Simulation summary

Crystal	Space group	Case	Functional	Atomic volume [A^3/atom]	observed
ScZrRhCu	F-43m, no. 216	biaxially strained by +2.25% in the (001) plane	HSE06	17.7	-
CuAgHgGeS4	I-4, no. 82	-	HSE06	21.7	-
CdS (cadmium sulfide)	P63mc, no. 186	-	r2SCAN	25.4	CdS (F-43m): volume = 24.81 Å³/atom (diffraction)
WRu3	P63/mmc, no. 194	-	MS0	13.9	-
TaAuCu	P-6m2, no. 187	-	EAM (force field)	16.1	-
Zn4SSe2Te	Pmm2, no. 25	-	HSE06	23.7	-
RbMgH2F	P4/mmm, no. 123	+0.75% [110] uniaxial strain	HSE06	13.8	-
15R-zinc sulfide	-	-3% [1-100] uniaxial strain	r2SCAN	19.3	unstrained ZnS (15-layer polytype, R3m): volume = 19.85 Å³/atom (diffraction)
Ba2MgSb2	P-3m1, no. 164	-	vdW-DF-cx	38.8	-
Sr2ZnTeO6	C2/m	-	r2SCAN	12.6	-
Mg3RhGa2	Immm, no. 71	-	r2SCAN	17.9	-
IrPt3	P4/mmm, no. 123	-	SCAN+rVV10	14.5	-